At the SevenNet-0 (machine-learned potential) level, Ga<sub>4</sub>BSb<sub>5</sub> (R3m, #160) (lattice fixed to that of Al<sub>4</sub>BSb<sub>5</sub>) (remark: without LO-TO splitting) shows a highest-frequency Γ mode without LO–TO splitting of 450 cm⁻¹. At the AM05 level, Cu2CdPbSTe3 (Cm) (on the lattice of Cu2CdGeSTe3) shows a mean density of states in a window of roughly ±0.2 eV centred on E<sub>F</sub> of 0.158 states/eV per atom. At the SCAN level, WAl<sub>5</sub> (R32, #155) (uniaxially strained by +3.6% along [1-100], zero transverse strain) shows a calculated band-gap energy of 0.00 eV. According to HSE06, TaMoInC (P-6m2) has a volume per atom of 15.0 Å³/atom. At the PET-OMat-S (machine-learned potential) level, YAsTe (P4/nmm, #129) (at a pressure of 4.5 GPa) (remark: without LO-TO splitting) shows a highest-frequency Γ mode without LO–TO splitting of 201 cm⁻¹. According to DD-r2SCANH, MgHg2Zn2Te5 (I-4m2) has a calculated band-gap energy of 1.24 eV. At the LDA level, CsCl-type cobalt aluminide shows a mean density of states in a window of roughly ±0.2 eV centred on E<sub>F</sub> of 0.449 states/eV per atom and a ⟨v<sub>F</sub>⟩ of 3.051 10⁵ m/s. At the r2SCAN+D3(BJ) level, BiSAt (P2<sub>1</sub>/m, #11) shows a lattice parameter a of 7.088 angstrom, a unit-cell parameter b of 4.202 angstrom, a c-axis lattice parameter of 7.381 angstrom, a density of 6.851 g/cm^3, an avg. NN distance r<sub>NN</sub> of 2.877 angstrom and a lattice parameter β (conventional cell) of 95.89 deg. According to HSE06, ordered Ta<sub>0.5</sub>Nb<sub>0.5</sub>S (P-31m, #162) has a calculated band-gap energy of 0.00 eV. At the HSE06 level, BeMg3STe3 (R3m) shows a volume per atom of 27.7 Å³/atom. At the PBEsol on HSE06 bands with spin–orbit coupling level, ZnMoN<sub>2</sub> (P6<sub>3</sub>/mmc, #194) shows a basal-plane μ<sub>p</sub> at 300 K of 69.09 cm²/Vs, a hole drift mobility μ<sub>p</sub> (∥ c, T = 300 K) of 67.39 cm²/Vs, an average hole mobility in the strained plane at 300 K of 69.09 cm²/Vs and a hole mobility μ<sub>h</sub> normal to the plane of strain at 300 K of 67.39 cm²/Vs. At the GW (G0W0 from PBEsol) level, scandium oxysulfide (Sc<sub>2</sub>O<sub>2</sub>S) (P-3m1, #164) shows a calculated direct gap E<sub>g</sub>,dir of 4.293 eV. According to GGA-PBEsol, Hf<sub>3</sub>NbPd<sub>8</sub> (C2/m, #12) (lattice fixed to that of NbV<sub>3</sub>Pd<sub>8</sub>) has an avg. NN distance r<sub>NN</sub> of 2.686 angstrom and a Hf-site bond length averaged over the 12 nearest neighbours of 2.725 angstrom. At the MS-B86bl level, Lu<sub>2</sub>SiSe (P4/mmm, #123) shows a formation energy from the elements of -1.17 eV atom⁻¹. At the PBEsol+D3(BJ)+SOC level, RbLiSnCl6 (P312) (+1.6% biaxial strain in the (0001) plane, other dimensions held) shows a calculated direct gap E<sub>g</sub>,dir of 3.043 eV. At the AM05 level, BaAl2PbO6 (R-3) (remark: doubtful: it includes the strain energy of another functional's geometry) shows a formation energy from the elements of -2.25 eV atom⁻¹. According to HSE06+D3(BJ), silver tetrachloroaurate (AgAuCl<sub>4</sub>) (C2/c, #15) (remark: without LO-TO splitting) has a highest-frequency Γ mode without LO–TO splitting of 366 cm⁻¹. At the GGA-PBEsol level, K2TaNb5O16 (P1) (remark: doubtful: the cell isn't fully relaxed) shows a formation energy from the elements of -2.67 eV atom⁻¹. At the PET-OMat-S (machine-learned potential) level, In<sub>3</sub>Ga<sub>2</sub>B<sub>2</sub>P<sub>7</sub> (R3m, #160) shows a formation energy from the elements of -0.02 eV atom⁻¹. At the r²SCAN level, TiTaW<sub>4</sub> (Cmmm, #65) shows a volume per atom of 16.2 Å³/atom. According to GGA-PBEsol, Ta2TiCo9 (P-3m1) (-3% biaxial strain in the (0001) plane) has a lowest Γ-point phonon frequency excluding acoustic modes (imaginary reported as negative) of 110.8 cm⁻¹. At the HSE06+D3(BJ) level, Bi<sub>3</sub>SbTe<sub>4</sub>Br<sub>4</sub> (Cm, #8) shows a calculated band-gap energy of 1.53 eV. According to r²SCAN, NbPd<sub>2</sub>Al (P4/mmm, #123) has a ρ<sub>0λ</sub> within the basal plane of 7.827 10⁻¹⁶ Ω m² and a c-axis resistivity–mean free path product of 14.51 10⁻¹⁶ Ω m². According to GGA-PBEsol, NiPt<sub>2</sub>Rh (P4/mmm, #123) has a volume per atom of 13.6 Å³/atom. At the GGA-PBEsol level, BaPt<sub>3</sub>Ag<sub>2</sub> (P6/mmm, #191) shows a lowest Γ-point phonon frequency excluding acoustic modes (imaginary reported as negative) of 33.66 cm⁻¹. At the r²SCAN level, zinc telluride (ZnTe) (P6<sub>4</sub>22, #181) (uniaxial [0001] strain of +2.25%) shows a volume per atom of 26.1 Å³/atom. Experiment gives unstrained ZnTe (F-43m) a volume of 28.08 Å³/atom (diffraction). According to TM, indium(I) selenide (In<sub>2</sub>Se) (P-3m1, #164) (-1% equibiaxial strain in (11-20)) has a volume per atom of 25.4 Å³/atom. At the PET-OMat-S+D3(BJ) (machine-learned potential) level, ordered Mg<sub>0.5</sub>Zn<sub>0.5</sub>O (P-3m1, #164) (at a pressure of 10 GPa) shows a κ<sub>l</sub>,avg (300 K) of 10.05 W/m-K, a κ<sub>L</sub> perpendicular to c at 300 K of 11.08 W/m-K, a lattice contribution to the c-axis thermal conductivity at 300 K of 8.005 W/m-K and an average κ<sub>L</sub> at 300 K (isotopically pure) of 10.33 W/m-K. According to r²SCAN, β-Si3N4 (P63/m) has a lowest Γ-point phonon frequency excluding acoustic modes (imaginary reported as negative) of 185.0 cm⁻¹, a κ<sub>l</sub>,avg (300 K) of 196.7 W/m-K, a κ<sub>L</sub> perpendicular to c at 300 K of 134.9 W/m-K, a lattice contribution to the c-axis thermal conductivity at 300 K of 320.1 W/m-K and an average κ<sub>L</sub> at 300 K (isotopically pure) of 207.1 W/m-K. When it is measured, the thermal conductivity is 29 W/(m K) (ceramic, hot-pressed sintered body), the thermal conductivity is 69 W/(m K) (in the basal plane, 300 K) and the thermal conductivity is 180 W/(m K) (β, along c, from thermal diffusivity). According to GGA-PBEsol, Hg<sub>4</sub>BeS<sub>4</sub>Te (Imm2, #44) has a mean density of states in a window of roughly ±0.2 eV centred on E<sub>F</sub> of 0.093 states/eV per atom. According to GGA-PBEsol, BaSr<sub>5</sub>Se<sub>3</sub>Te<sub>3</sub> (Cm, #8) has a volume per atom of 33.7 Å³/atom. At the PET-OMAD-S (machine-learned potential) level, Pt2CuAu (I4/mmm) shows a lowest Γ-point phonon frequency excluding acoustic modes (imaginary reported as negative) of 93.08 cm⁻¹.